DFT results

With MS2, we obtain for AlIn₂Sb₃ (I4̄m2, tetragonal) (remark: doubtful: it includes the strain energy of another functional's geometry) a formation enthalpy of -0.12 eV atom⁻¹.

With DFT-HSE06, we obtain for CHf₂N₃Nb₂ (P3̄m1, trigonal) a computed Eg of 0.00 eV.

With DFT-HSE06, we obtain for S₃Sr (Aea2, orthorhombic) (on the lattice of BaS3) (remark: without LO-TO splitting) a maximum zone-center phonon frequency (no LO-TO splitting) of 503 1/cm.

Calculations on BiCa₂LaO₆ (C2/m, monoclinic) with DFT-r2SCAN yield an average nearest-neighbor distance at the 6-coordinate Bi site of 2.108 Å.

With PET-MAD-S 1.6 (machine-learned potential), we obtain for ordered In₀.₂₅Ga₀.₇₅P₀.₂₅Sb₀.₇₅ (Amm2, orthorhombic) (remark: without LO-TO splitting) a maximum zone-center phonon frequency (no LO-TO splitting) of 284 1/cm.

With PET-MAD-S 1.6 (machine-learned potential), we obtain for N₂NaTa (I4̄2d, tetragonal) an elastic constant C44 of 47.91 GPa, a Poisson's ratio from the Hill-averaged bulk and shear moduli of 0.276, a polycrystalline longitudinal sound velocity of 4.154 km/s, an aggregate shear-wave velocity VS of 2.311 km/s and an elastic Debye temperature θD of 305.5 K.

With DFT-r2SCAN, we obtain for KP₂Pt₂ (I4/mmm, tetragonal) a mass density of 7.453 g cm⁻³, a ⟨dNN⟩ of 2.625 Å, a lattice parameter a of 4.232 Å, a lattice constant c of 12.22 Å and an average nearest-neighbor distance at the 4-coordinate Pt site of 2.389 Å.

Calculations on Cs3RbI4 (Cmmm) with MS1 yield an orientationally averaged effective hole mass (harmonic average) of 1.476 m₀.

Calculations on Cl₂FRb (P4/mmm, tetragonal) (-0.5% uniaxial strain along [100]) with DFT-PBEsol yield an elastic strain energy of 0.050 meV/atom and an axial stress under uniaxial loading (tensile positive) of -0.120 GPa.

Calculations on ScGa3Se4Te2 (C2) with DFT-PBEsol yield a DOS within ~0.4 eV of EF of 0.372 states/eV per atom and a maximum phonon frequency at Γ (simulation cell) of 240.8 1/cm.

Calculations on Co₂CuNb (Fm3̄m, cubic) (-0.75% biaxial strain in the (001) plane) with DFT (LDA) yield a DOS within ~0.2 eV of EF of 0.357 states/eV per atom, an average electron speed at the Fermi level of 3.670 10⁵ m/s, an elastic strain energy of 0.162 meV/atom and an average in-plane normal stress (+ tensile, − compressive) of -0.186 GPa.

With Stillinger-Weber (force field), we obtain for ordered Cd₀.₅Hg₀.₅S₀.₅Se₀.₅ (R3m, rhombohedral) a volume per atom of 26.4 Å³/atom.

Calculations on Cu₄Ge₂Ti₃ (P6̄2m, hexagonal) with DFT-HSE06 yield a formation enthalpy of -0.35 eV atom⁻¹.

Calculations on MoTa₄ (R3̄m, rhombohedral) (+1.5% uniaxial strain along [11-20]) with SevenNet-l3i5 (machine-learned potential) yield a volume per atom of 17.8 Å³/atom.

With rVV10, we obtain for AlHSe (P1, triclinic) (on the lattice of GaSeH) a ⟨dNN⟩ of 1.913 Å and an average nearest-neighbor distance at the 4-coordinate Al site of 2.516 Å.

With GAM, we obtain for ordered In₀.₂Ga₀.₆Al₀.₂Sb (R3m, rhombohedral) an elastic constant C44 of 22.71 GPa, a Poisson's ratio from the Hill-averaged bulk and shear moduli of 0.227, a theoretical Vickers hardness (Hv, empirical model) of 3.785 GPa, a polycrystalline longitudinal sound velocity of 3.819 km/s, an aggregate shear-wave velocity VS of 2.270 km/s and an elastic Debye temperature θD of 233.9 K.

Calculations on ZnCd2HgSe4 (Pmm2) with HSE12s yield a computed Eg of 1.23 eV.

With PET-MAD-S 1.6 (machine-learned potential), we obtain for As₂In₆PSb₃ (C2, monoclinic) a polycrystalline longitudinal sound velocity of 3.810 km/s, an aggregate shear-wave velocity VS of 2.024 km/s and an elastic Debye temperature θD of 214.4 K.

With PET-MAD-S 1.6 (machine-learned potential), we obtain for ordered BeCd₀.₂₅Zn₀.₇₅Se₂ (P3m1, trigonal) a volume per atom of 20.6 Å³/atom.

Calculations on CoNi2Ga (P4/mmm) (-1% uniaxial strain along [001]) with DFT-r2SCAN yield a volume per atom of 11.3 Å³/atom.

With B3LYP, we obtain for BeCd₂HgS₄ (R3m, rhombohedral) a computed Eg (direct) of 1.901 eV, an elastic constant C11 of 50.80 GPa, an elastic constant C12 of 67.18 GPa, an elastic constant C13 of 40.91 GPa, an elastic constant C33 of 123.2 GPa and an elastic constant C44 of 17.61 GPa.

When unstrained CoGaMn2 (F-43m) is measured, the saturation moment per atom is 0.525 μB (5 K, magnetometry). Calculations on CoGaMn₂ (F4̄3m, cubic) (+3.6% biaxial strain in the (001) plane) with rSCAN yield a total magnetic moment per atom of 1.99 μB per atom.

Calculations on ordered MgS₀.₅Se₀.₅ (P4̄m2, tetragonal) (+1% biaxial strain in the (100) plane) with rSCAN yield a volume per atom of 24.5 Å³/atom.

Calculations on CdGa (P-6m2) with WC yield a volume per atom of 20.1 Å³/atom.